Computed values

With PBE, we obtain for the Gd-Pt-Ag-Zn compound GdPt2AgZn2 [No. 44] (+1.2% biaxial strain in the (001) plane) a DOS near EF (about ±0.2 eV) of 0.417 states/eV per atom, a spin polarisation of the electronic states near the Fermi level of -12.58 %, a max. atomic spin moment ms of 6.803 μB, a strain energy per atom of 2.590 meV/atom and a mean in-plane stress σ∥ (positive = tensile) of 2.049 GPa.
Calculations on Ge7C [No. 156] (-0.8% biaxial strain in the (0001) plane) with r2SCAN yield a cell volume per atom of 20 Å^3/atom.
With PBEsol, we obtain for Ga2PAs [No. 31] (+2.4% uniaxial strain along [010], other dimensions held) a strain energy per atom of 5.195 meV/atom and an axial stress under uniaxial loading (tensile positive) of 3.357 GPa.
With LDA, we obtain for a nanosheet of TaS2 (tantalum sulfide) (on the lattice of TaSe2) a calculated E_gap of 0.0 eV.
Calculations on Ge4Si [No. 74] (-1.5% biaxial strain in the (001) plane) with GFN1-xTB (tight binding) yield a cell volume per atom of 23 Å^3/atom.
Calculations on Mg4SnSiO8 [F-43m] with SCAN yield a ΔEf of -2.8 eV/atom.
With rev-vdW-DF2, we obtain for BePbF4 (beryllium lead fluoride) [No. 62] (at 0.5 GPa) a cell volume per atom of 14 Å^3/atom. Measurements on BePbF4 (Pnma) at ambient pressure find a volume of 12.91 Å³/atom (diffraction).
With GFN1-xTB (tight binding), we obtain for SnGe7C4 [Cm] a cell volume per atom of 17 Å^3/atom.
With PET-MAD-S 1.6 (machine-learned potential), we obtain for Pb3Ge7 (lead germanide) [No. 8] a min. optical phonon freq. at Γ (imag. as negative) of 21.91 cm⁻¹.
Calculations on Cu3ZnV8O16 (copper zinc vanadium oxide) [No. 5] with PBE+U yield a net magnetization of 0.0 μB/atom.
With PBEsol, we obtain for 10H-ZnS (-3% uniaxial strain along [11-20]) an average lateral strain of 0.894 %.
With LDA, we obtain for Li3BiTe3 (lithium bismuth telluride) [No. 161] an electron band mass of 0.36 m_0.
Calculations on V2Ta4C3N3 [No. 189] with SevenNet-l3i5 (machine-learned potential) yield a bulk modulus of 268 GPa.
Calculations on ZrTiO4 [Cm] with GLLB-SC (remark: doubtful) yield an electron band mass of 6.21 m_0.
Calculations on Sr2MgWO6 [I4/m] (+1% biaxial strain in the (001) plane) with r2SCAN yield a cell volume per atom of 13 Å^3/atom.
Calculations on the Au-Cu-Sn compound AuCuSn2 [No. 164] with PBE yield a bulk modulus of 76 GPa.